Simulation summary

DFT-LDA gives a sulfur-for-antimony substitution in cubic antiperovskite Ca3NSb (substituted fraction x = 1/7) a calculated maximum bandgap in the neighbourhood of the Fermi energy of 0.405 eV and a calculated energy of the lowest unoccupied state relative to the highest occupied state of 0.000 eV. rVV10 predicts that a neutral Cl vacancy (site 1 of 3) in PaCl5 (C2/c) (36-atom cell) has a calculated maximum bandgap in the neighbourhood of the Fermi energy of 2.246 eV and a calculated energy of the lowest unoccupied state relative to the highest occupied state of 0.000 eV. GGA-PBEsol gives a chlorine-for-oxygen substitution (site 1 of 6) in MgZnO2 (No. 156) (with 16.7% chlorine) a calculated maximum bandgap in the neighbourhood of the Fermi energy of 0.657 eV and a calculated energy of the lowest unoccupied state relative to the highest occupied state of 0.000 eV. In experiments on Mg0.5Zn0.5O (alloy), the band gap is 4.5 eV (film, metastable solid solution). AM05 gives a neutral Na vacancy in ilmenite-type NaNbO3 (R-3) (40-atom cell) a calculated maximum bandgap in the neighbourhood of the Fermi energy of 3.975 eV and a calculated energy of the lowest unoccupied state relative to the highest occupied state of 0.000 eV. When undoped NaNbO3 (Pbcm) is measured, the band gap is 3.4 eV (photoconductivity). HSE gives a neutral Ge vacancy in HfZrGeTiO8 (I-4) (60-atom cell) (remark: doubtful) a calculated maximum bandgap in the neighbourhood of the Fermi energy of 2.180 eV. HSE gives wurtzite CdS a calculated maximum bandgap in the neighbourhood of the Fermi energy of 2.349 eV and a calculated energy of the lowest unoccupied state relative to the highest occupied state of 2.349 eV. When CdS (P63mc) is measured, the band gap is 2.42 eV (hexagonal). GGA-PBEsol gives a tellurium-for-chlorine substitution in a sheet of PbCl2 (with 4.17% tellurium) a calculated maximum bandgap in the neighbourhood of the Fermi energy of 2.314 eV and a calculated energy of the lowest unoccupied state relative to the highest occupied state of 0.000 eV. rSCAN predicts that a neutral beryllium vacancy defect in CsBe2BO3F2 (No. 155) (simulation box of 36 atoms) has a calculated maximum bandgap in the neighbourhood of the Fermi energy of 5.778 eV and a calculated energy of the lowest unoccupied state relative to the highest occupied state of 0.072 eV. Measurements on undoped CsBe2BO3F2 (R32) find an optical gap of 8.23 eV (UV absorption edge). HSE predicts that a neutral arsenic-on-gallium antisite in Ga2AlAs3 (No. 8) (simulation box of 30 atoms) (remark: doubtful) has a calculated maximum bandgap in the neighbourhood of the Fermi energy of 0.990 eV. PBE+D3(BJ) gives Al4TeSeS2 (P3m1) a calculated maximum bandgap in the neighbourhood of the Fermi energy of 0.379 eV and a calculated energy of the lowest unoccupied state relative to the highest occupied state of 0.379 eV. GGA-PBEsol gives P substituting for S (next to 4 Zn) in HgZn3S4 (P-4m2) (under +1.2% of biaxial strain in the (001) plane (on the ordered crystal's own axes), 1 in 16) a calculated maximum bandgap in the neighbourhood of the Fermi energy of 0.970 eV and a calculated energy of the lowest unoccupied state relative to the highest occupied state of 0.000 eV. PBE+D3(BJ) gives Sn substituting for In in InGa3Se4 (P3m1) (1 in 4) a calculated maximum bandgap in the neighbourhood of the Fermi energy of 0.325 eV and a calculated energy of the lowest unoccupied state relative to the highest occupied state of 0.000 eV.